Computed values

Crystal	Symmetry	System	Functional	Result	experimental value
rhombohedral As1 Bi3 Te6	R3m, #160	-	r2SCAN+D4	formation energy -0.18 eV per atom	-
triclinic O48 Pb16 Pt1 Ti3 Zr12	P1, #1	-	DFT (r2SCAN)	volume 14.2 Å³ per atom	-
hexagonal B3 Os2	P6_3/mmc, #194	(10-10) face	DFT (r2SCAN)	surface energy 2.69 J/m²	-
rhombohedral barium titanate	-	-	hybrid DFT (HSE06)	calculated least direct gap 4.35 eV; calculated band gap with spin-orbit coupling 3.97 eV	BaTiO3 (P4mm): band gap 3.2 eV (undoped); BaTiO3 (tetragonal, P4mm): smallest direct gap 3.13 eV (single crystal, 298 K, from k^2 extrapolation, optical absorption edge)
tetragonal O5 Pb3 Ti1	P4mm, #99	-	DFT (r2SCAN)	volume 17.1 Å³ per atom	-
tetragonal La1 Te4 Tl1	P4/nbm, #125	-	r2SCAN+rVV10	density 6.79 g/cm³; energy above competing phases 23 meV/atom; cohesive energy 3.67 eV/atom	-
monoclinic Cd2P2O7 (cadmium pyrophosphate)	C2/c, #15	-	DFT (r2SCAN)	volume 12.4 Å³ per atom	Cd2P2O7 (P-1): volume 12.12 Å³/atom (292 K, diffraction)
hexagonal Ac1 Al1 Pt2	P6_3/mmc, #194	-	DFT (r2SCAN)	magnetic moment 0.00 μB per atom	-